DFT results

With r²SCAN, we obtain for cubic La₄O₃N in Pm-3m, No. 221 an interband ε2 at 0.5 eV of 15, an interband ε2 at 0.75 eV of 3.3, an interband ε2 at 1 eV of 1.1, an interband ε2 at 1.25 eV of 0.48, an interband ε2 at 1.5 eV of 0.29 and an interband ε2 at 2 eV of 1.1.

Calculations on monoclinic SrPmAgTe₃ in P2₁/m, No. 11 with r2SCAN+rVV10 yield a number of 4d electrons per silver atom in filled states of 9.9, a silver 4d band centre (filled states only, valence band top at zero) of -4.19 eV, a number of 5d electrons per promethium atom in filled states of 2.0, a number of 5s electrons per tellurium atom in filled states of 1.8, a tellurium 5s band centre (filled states only, valence band top at zero) of -10.68 eV and a number of 5p electrons per tellurium atom in filled states of 4.9.

Calculations on monoclinic Ba₈InGa₂ in C2/m, No. 12 with r²SCAN yield a volume of 44.7 Å³ per atom.

With r²SCAN, we obtain for tetragonal Sc₄TiAs₅ in I4/m, No. 87 a mean Bader charge on scandium atoms of 1.65 e, a mean Bader charge on titanium atoms of 1.56 e and a mean Bader charge on arsenic atoms of -1.63 e.

With r²SCAN, we obtain for monoclinic Ni₃Te₄Se₂ in C2/m, No. 12 a main component Vzz of the EFG tensor at Se of 16.5 ×10²¹ V/m² and an asymmetry parameter η of the Se EFG tensor of 0.59.

With r²SCAN, we obtain for tetragonal FeCoAl₂ in P4/mmm, No. 123 a volume of 11.8 Å³ per atom.

With r²SCAN, we obtain for monoclinic Hf₃BSe₃ in P2₁/m, No. 11 a number of 5d electrons per hafnium atom in filled states of 2.8, a number of 2p electrons per boron atom in filled states of 2.7, a B 2p-band center vs. EF (occupied states) of -2.19 eV, a number of 4p electrons per selenium atom in filled states of 4.5 and a Se 4p-band center vs. EF (occupied states) of -3.35 eV.

With r²SCAN, we obtain for orthorhombic V₁₂CuGa₃ in Pmmm, No. 47 a plasma energy of 1.76 eV, a √⟨v_F²⟩ of 1.27 ×10⁵ m/s, a figure of merit ρ0λ of 22.7 ×10⁻¹⁶ Ω m², a minimum plasma frequency of 1.69 eV, a maximum plasma energy ħω_p of 1.81 eV and a resistivity–mean free path product along the best axis of 22.2 ×10⁻¹⁶ Ω m².

With r²SCAN, we obtain for Er2AlSi2 in Immm (remark: metallic, and in good metals electrons carry most of the heat) a bulk/shear modulus ratio of 1.48, a longitudinal speed of sound of 5.13 km s⁻¹, a shear sound velocity of 3.06 km s⁻¹, a mean sound speed of 3.38 km s⁻¹, a characteristic Debye temperature Θ of 373 K and a κph,min of 0.86 W m⁻¹ K⁻¹.

Calculations on orthorhombic Fe₂Co in Cmmm, No. 65 with r²SCAN yield a ρλ along the worst axis of 11.9 ×10⁻¹⁶ Ω m² and a transport spin polarization of 81 %.

Calculations on monoclinic Mg₈NiZn₂ in C2/m, No. 12 with r²SCAN yield a distance between the nearest magnesium and nickel atoms of 2.59 Å and a distance between the nearest magnesium and zinc atoms of 2.77 Å.

Calculations on Ag6TaF12 in R-3 with r²SCAN yield a mean Bader charge on silver atoms of 0.88 e, a mean Bader charge on tantalum atoms of 3.27 e and a mean Bader charge on fluorine atoms of -0.71 e.

Calculations on monoclinic CaMnF₅ in C2/c, No. 15 with r2SCAN+U yield a largest magnetic moment from the spin density integrated over an atomic sphere of 3.25 Bohr magnetons and an altermagnetic stabilisation energy, min E_other − min EAM of 0.0 meV per magnetic atom.

With r²SCAN, we obtain for tetragonal LaY₂Sc₂ in P4/mbm, No. 127 a distance between the nearest yttrium and scandium atoms of 3.22 Å and a distance between the nearest lanthanum and yttrium atoms of 3.63 Å.

Calculations on trigonal Sc₂Au₇Zn₁₂ in P-3, No. 147 with r²SCAN yield a number of 3d electrons per scandium atom in filled states of 2.0, a Sc 3d-band center vs. EF (occupied states) of -2.21 eV, a number of 5d electrons per gold atom in filled states of 9.7, an Au 5d-band center vs. EF (occupied states) of -5.17 eV, a number of 3d electrons per zinc atom in filled states of 10 and a Zn 3d-band center vs. EF (occupied states) of -7.60 eV.

With r2SCAN+rVV10, we obtain for tetragonal BaSrBi in P4/nmm, No. 129 a mean Bader charge on barium atoms of 1.14 e and a mean Bader charge on bismuth atoms of -2.01 e.

Calculations on tetragonal ordered Cs₀.₅K₀.₅LiTe in P4mm, No. 99 with r2SCAN+rVV10 yield an E_f of -1.25 eV per atom.

Calculations on orthorhombic MgNiGe₃ in Cmmm, No. 65 with r²SCAN yield a distance between the nearest nickel and germanium atoms of 2.27 Å and a distance between the nearest magnesium and nickel atoms of 3.02 Å.

With r²SCAN, we obtain for Mg3Ni2In4 in C2/m an elastic tensor component C44 of 40.7 GPa, an elastic tensor component C55 of 20.0 GPa, an elastic tensor component C66 of 33.1 GPa, an elastic tensor component C15 of 8.9 GPa, an elastic tensor component C25 of 1.5 GPa and an elastic tensor component C35 of 8.2 GPa.

With r²SCAN, we obtain for hexagonal SnNbSe₂ in P-6m2, No. 187 an interband ε2 at 3 eV of 11 and an interband ε2 at 5 eV of 10.

With HSE, we obtain for tetragonal LiZnPS₄ in I-4, No. 82 a calculated smallest direct band-gap energy Eg,dir of 4.30 eV and a calculated electronic band gap Eg with SOC included of 3.85 eV. Experimentally, it has a band gap of 3.38 eV (powder, optical gap).

With r²SCAN, we obtain for tetragonal MnNi₆Ge in P4/mmm, No. 123 a net magnetization of 0.81 μB per atom.

Calculations on trigonal Cs₂LiAgF₆ in P-3m1, No. 164 with r²SCAN yield a valence-band effective DOS at 300 K of 2.4e+21 cm⁻³, an energy offset ΔE to the next same-spin valence band of 0.00 eV and an energy separation between the spin-up and spin-down valence-band maxima of 0.89 eV.

With r2SCAN+rVV10, we obtain for rhombohedral K₄CeAc₃S₈ in R-3m, No. 166 an E_f of -2.18 eV per atom.